First-principles data

Formula & Space group & observed & Theory & Result \\
\hline
Fe3O2F5 & C2221 & - & r2SCAN+U & calculated least direct gap 2.94 eV \\
P$_{4}$S$_{16}$ & No. 2 & - & r2SCAN+D4 & calculated least direct gap 2.56 eV \\
gadolinium chloride & No. 194 & - & HSE06 & calculated least direct gap 4.60 eV \\
InCsBr$_{3}$ & No. 225 & - & HSE06 & calculated least direct gap 1.82 eV \\
PdCs$_{4}$Te$_{2}$ & No. 166 & - & HSE06 & calculated least direct gap 2.25 eV \\
LiBO2 & I-42d & LiBO2 (P21/c): optical gap = 7.56 eV (vacuum-UV transmission cutoff) & HSE06 & calculated least direct gap 9.28 eV \\
manganese orthogermanate & No. 122 & - & PBEsol & calculated least direct gap 0.87 eV \\
Mg$_{5}$Lu$_{2}$S$_{8}$ & No. 71 & - & HSE06 & calculated least direct gap 3.20 eV \\
V$_{7}$O$_{15}$ & No. 1 & - & HSE06 & calculated least direct gap 2.38 eV; density 3.12 g/cm³ \\
SrNaCl$_{3}$ & No. 148 & - & HSE06 & calculated least direct gap 6.69 eV \\
Li$_{6}$NBrCl$_{2}$ & No. 12 & - & HSE06 & calculated least direct gap 3.70 eV; density 1.99 g/cm³; energy above competing phases 28 meV/atom \\
Li$_{3}$Cs$_{3}$TeSe$_{2}$ & No. 59 & - & HSEsol & calculated least direct gap 3.13 eV; calculated band gap with spin-orbit coupling 2.92 eV; density 4.33 g/cm³; energy above competing phases 12 meV/atom \\
AcSCl & No. 216 & - & HSE06 & calculated least direct gap 4.80 eV \\
trigonal Cs3Bi2Cl9 & P-3m1 & Cs3Bi2Cl9 (Pnma): smallest direct gap = 4.42 eV (295 K, continuum onset) & PBE & calculated least direct gap 3.19 eV \\
TiLa$_{2}$CaO$_{6}$ & No. 14 & - & r2SCAN & calculated least direct gap 3.78 eV \\
W$_{3}$Ba$_{2}$K$_{2}$O$_{12}$ & No. 1 & - & PBEsol & calculated least direct gap 4.30 eV \\